Computed values

We ran PBE+U on Mn6InO8 in R-3m and found that its a is 6.881 Å and its unit-cell edge length c is 16.73 Å. We ran PBE+D3(BJ) on 1T-NbTe$_{2}$ in No. 164 and found that its DOS near E$_{F}$ (about ±0.2 eV) is 0.659 states/eV per atom, its unscreened plasma energy averaged over polarisation directions is 3.915 eV, its Drude plasma frequency for light polarized in the basal plane is 4.349 eV, its unscreened plasma frequency along c is 2.854 eV, its direction-averaged resistivity scaling figure of merit (ρ$_{0λ}$) is 15.48 10⁻¹⁶ Ω m² and its ρλ perpendicular to the c-axis is 12.67 10⁻¹⁶ Ω m². We ran MACE-MPA-0 (machine-learned potential) on Sb$_{4}$O$_{4}$SeTe in No. 12 and found that its minimum optical phonon frequency ω$_{min}$ at the Γ point (imaginary modes negative) is -93.56 1/cm. When Ba$_{2}$OI$_{2}$ in No. 65 is calculated with r2SCAN meta-GGA (remark: doubtful: it includes the strain energy of another functional's geometry), the ΔE$_{f}$ is -2.34 eV per atom. We ran DFT (PBEsol) on TaVO$_{4}$ in No. 65 and found that its DOS near E$_{F}$ (about ±0.2 eV) is 0.553 states/eV per atom, its spin polarization near E$_{F}$ is 88.37 % and its largest local spin magnetic moment μ$_{spin}$ is 1.672 Bohr magnetons. When Sr2HfPbO6 in I4/m is calculated with DFT-LDA (remark: without LO-TO splitting), the highest Γ-point phonon frequency is 763 1/cm. We ran r2SCAN meta-GGA on cubic perovskite RbPbCl$_{3}$ in No. 221 (P = 1 GPa) and found that its m$_{e}$* is 0.26 mₑ. When hexagonal Na3Sb in P63/mmc (-0.8% biaxial strain in the (0001) plane) is calculated with RPBE, the average volume per atom is 30.6 Å^3/atom. In the lab, unstrained Na3Sb (P63/mmc) shows a volume of 29.48 Å³/atom (diffraction). When SnGeSi$_{2}$O$_{8}$ in No. 65 (P = 15 GPa) is calculated with MACE-MPA-0 (machine-learned potential), the average volume per atom is 9.0 Å^3/atom. We ran PET-OMat-S+D3(BJ) (machine-learned potential) on MoSeTe in R3m and found that its average volume per atom is 21.8 Å^3/atom. When Sc$_{5}$AlN$_{6}$ in No. 157 is calculated with PET-MAD-S 1.6 (machine-learned potential), the average volume per atom is 12.8 Å^3/atom. When Mg$_{3}$Co$_{5}$O$_{8}$ in No. 156 is calculated with MACE-MPA-0 (machine-learned potential) (remark: not the ground state; without LO-TO splitting), the highest Γ-point phonon frequency is 549 1/cm. When Ag$_{5}$F$_{3}$Cl$_{2}$ in No. 166 (P = 3 GPa) is calculated with DFT (PBEsol), the DOS near E$_{F}$ (about ±0.2 eV) is 0.186 states/eV per atom. When Si in No. 221 is calculated with DFT (PBEsol) (remark: doubtful), the avg. Fermi velocity v$_{F}$ is 13.38 10⁵ m/s. When ε-Fe is calculated with MEAM (force field), the bulk modulus K is 174 GPa. As measured, Fe (Im-3m) has a bulk modulus of 170 GPa (isothermal). We ran HSE06 hybrid DFT on brucite MgH$_{2}$O$_{2}$ in No. 164 and found that its calculated electronic band gap is 6.39 eV. We ran LAK on Mn$_{2}$FeNi in No. 123 (remark: doubtful: it includes the strain energy of another functional's geometry) and found that its ΔE$_{f}$ is 0.05 eV per atom. We ran PET-OMat-S (machine-learned potential) on AgInSn in No. 38 (remark: doubtful: it relaxed to a cell whose proportions differ from the given one's by over 8%) and found that its average volume per atom is 23.9 Å^3/atom. We ran vdW-DF-cx on BaSrTi$_{2}$O$_{6}$ in No. 6 (+1.6% biaxial (100) strain at constant perpendicular cell length) and found that its m$_{e}$* is 0.70 mₑ. When Sr2ZrRuO6 in I4/m (at 3 GPa) is calculated with DFT (PBEsol), the DOS near E$_{F}$ (about ±0.2 eV) is 0.258 states/eV per atom, the spin polarization near E$_{F}$ is -91.07 % and the largest local spin magnetic moment μ$_{spin}$ is 1.384 Bohr magnetons. We ran DFT (PBE) on Ti3NbAl2C2 in P-6m2 (remark: doubtful: it includes the strain energy of another functional's geometry) and found that its ΔE$_{f}$ is -0.69 eV per atom. When paraelectric LiNbO3 in R-3c is calculated with revPBE (remark: doubtful: it includes the strain energy of another functional's geometry), the ΔE$_{f}$ is -2.39 eV per atom. In experiments on LiNbO3 (rhombohedral, R3c), the formation enthalpy is -1342 kJ/mol (powder, 298 K, oxide melt solution calorimetry with thermochemical cycle). When Mg$_{2}$ZrSiO$_{6}$ in No. 146 is calculated with DFT (PBE), the bulk modulus K is 150 GPa. When Sc$_{3}$AlO$_{6}$ in No. 8 (uniaxial strain ε = -1.6% along [010]) is calculated with rigid-ion Morse (force field), the average volume per atom is 11.3 Å^3/atom.